PBE0@PBE gives alpha-zinc phosphide (+2.4% uniaxial deformation along [001]) a calculated energy gap of 1.82 eV. Measurements on unstrained Zn3P2 (tetragonal, P42/nmc) find a band gap of 1.5 eV (direct). HSE12s predicts that Ga2Al4P3Sb3 (P-4m2) (-3.6% biaxial strain in the (001) plane) has a calculated energy gap of 0.78 eV. AM05 gives Mg14Si5O24 (Pbam) (-1% biaxial strain in the (001) plane) a strain-induced change in total energy of 2.014 meV atom⁻¹ and an average in-plane normal stress (+ tensile, − compressive) of -3.290 GPa. rVV10 gives C16H11IO (P1) a formation energy from the elements of -0.12 eV/atom. r2SCAN+rVV10 predicts that Sn4Zn4Te3Se5 (Cm) (remark: doubtful: a label or description may not fit the structure that was computed) has a total energy with respect to the Cmm2 configuration with 58% unlike-atom pairs of -0.712 meV atom⁻¹. evGW0@PBEsol gives zinc aluminate spinel (+2.4% biaxial strain parallel to (111)) a calculated direct band gap of 6.317 eV. DFT-PBEsol predicts that Si5Ge2Sn3 (Imm2) has a formation energy from the elements of 0.11 eV/atom. PET-OMat-S (machine-learned potential) gives Ge<sub>3</sub>SiWZr (C2, #5) an atomic volume of 16.3 Å3/atom. DFT-PBEsol predicts that Lu<sub>2</sub>NiO<sub>6</sub>Zn (C2/m, #12) has a conduction-band effective mass of 1.59 m0. AM05 predicts that Au<sub>6</sub>InSn (Cmmm, #65) (strained +1.5% in shear between [100] and [010]) has a density of states N(E) averaged over approximately E<sub>F</sub> ± 0.2 eV of 0.371 states/eV per atom. WC gives AsRhS (Pmn2<sub>1</sub>, #31) (remark: doubtful: the gap is so narrow that the bands may be crossed or inverted) a calculated energy gap of 0.04 eV. Experimentally, AsRhS (phase not stated) has a band gap of 1.2 eV. DFT (LDA) gives Ga3PNSb (P3m1) (remark: without LO-TO splitting) an ω<sub>max</sub>(Γ) of 576 1/cm. DFT-r2SCAN gives ordered MgSe<sub>0.25</sub>S<sub>0.25</sub>Te<sub>0.5</sub> (Aem2, #39) a calculated direct band gap of 2.853 eV. SCAN+rVV10 gives carbon tetrabromide (I-42m, #121) an atomic volume of 29.2 Å3/atom. As measured, CBr4 (C2/c) has a volume of 31.88 Å³/atom (diffraction). optB88-vdW gives As<sub>7</sub>B<sub>3</sub>Ga<sub>4</sub> (R3, #146) a calculated direct band gap of 1.802 eV. DFT (LDA) gives Au6Si (R-3m) a density of states N(E) averaged over approximately E<sub>F</sub> ± 0.2 eV of 0.286 states/eV per atom. DSH predicts that zinc selenide (R3m, #160) has a calculated direct band gap of 2.893 eV. Experimentally, ZnSe (zincblende, F-43m) has a band gap of 2.82 eV (0 K). vdW-DF2 gives Se<sub>4</sub>SnTi (P-42c, #112) a density of states N(E) averaged over approximately E<sub>F</sub> ± 0.4 eV of 0.251 states/eV per atom. DFT-r2SCAN gives KSbF4 (C2) a density of 3.702 g/cm³, an avg. NN distance r<sub>NN</sub> of 2.122 Å, a b-axis lattice constant of 4.589 Å and a mean bond length between the K site and its 8 nearest neighbours of 2.818 Å. SevenNet-0 (machine-learned potential) predicts that Ca<sub>3</sub>FeNb<sub>2</sub>O<sub>9</sub> (P-3m1, #164) (P = 3 GPa) has an atomic volume of 12.8 Å3/atom. DFT-r2SCAN gives ordered Cd<sub>0.5</sub>Zn<sub>0.5</sub>Te (Pna2<sub>1</sub>, #33) an atomic volume of 31.7 Å3/atom. DFT-PBEsol predicts that Sc<sub>2</sub>W (I4/mmm, #139) (remark: without LO-TO splitting) has an ω<sub>max</sub>(Γ) of 232 1/cm. DFT-PBEsol gives Ba2AlAgO4 (P4/mmm) a bulk elastic modulus of 102 GPa. rSCAN predicts that Cs2TaOCl5 (I4mm) has a conduction-band effective mass of 1.90 m0.